We ran MACE-MPA-0 (machine-learned potential) on AgNO3 [R3m] (remark: doubtful: it relaxed to a cell whose proportions differ from the given one's by over 8%) and found that its V/N is 14.5 Å³/atom. As measured, AgNO3 (Pbca) has a volume of 12.97 Å³/atom (diffraction).
When Mn2P2S3Se3 [Cm] (-1% isotropic strain within the (001) plane) is calculated with DFT (LDA), the V/N is 20.0 Å³/atom.
We ran DFT (LDA) on PbSiSb2 [R3m] and found that its V/N is 33.3 Å³/atom.
When CGe2Si9 [P3m1] (+1.6% isotropic strain within the (0001) plane) is calculated with GFN1-xTB (tight binding), the V/N is 21.2 Å³/atom.
When B1 yttrium monoselenide (1 GPa) is calculated with SevenNet-l3i5 (machine-learned potential), the V/N is 23.9 Å³/atom. Experiment gives YSe (Fm-3m) at ambient pressure a volume of 23.19 Å³/atom (diffraction).
When BaBiNaO6Zr [P4/nmm] (-1.5% uniaxial deformation along [110]) is calculated with MACE-MPA-0 (machine-learned potential), the V/N is 15.0 Å³/atom.
We ran SevenNet-l3i5 (machine-learned potential) on CoNi3Si8 [Imma] and found that its V/N is 13.2 Å³/atom.
When AlAsInSb [Pmm2] (2 GPa) is calculated with DFT-PBE, the V/N is 22.8 Å³/atom.